DFT results

an estimate of Ce³⁺'s light (PBEsol ΔSCF and a learned potential's force constants) run on NaGdI4 (#13) finished: estimated Stokes shift of Ce³⁺ = 0.15 eV, estimated width of each of Ce³⁺'s two emission bands at 300 K = 149 meV
an estimate of Ce³⁺'s light (PBEsol ΔSCF and a learned potential's force constants) run on Li2CaMgAl2N4 (#7) finished: estimated Stokes shift of Ce³⁺ = 0.17 eV, estimated width of each of Ce³⁺'s two emission bands at 300 K = 178 meV